Calculated properties

| formula | symmetry | expt. | method | remark | result |
|---|---|---|---|---|---|
| BeAgVO4 | I-4 | - | DFT-PBEsol | - | electron effective mass 1.80 m0 |
| AgTlSe2 | R-3m | AgTlSe2 (P-31m): volume 28.01 Å³/atom (diffraction) | mBEEF | - | average volume per atom 23.5 A^3/atom |
| Al2As4BGa | Pm | - | DFT-PBEsol | - | theoretical direct band gap 0.701 eV |
| Pd2Si | R-3m | Pd2Si (P-62m): formation enthalpy -240.2 kJ/mol | DFT-HSE06 | doubtful: it includes the strain energy of another functional's geometry | formation enthalpy -0.76 eV per atom |